When LaYAl2S6 (R32) (-2.4% biaxial strain in the (0001) plane) is calculated with PBEsol, the calculated minimum direct band gap is 1.376 eV.

When O3SrTi (R3m, no. 160) is calculated with revPBE, the calculated minimum direct band gap is 2.667 eV. Experiment gives O3SrTi (perovskite, Pm-3m) a smallest direct gap of 3.75 eV (ellipsometry).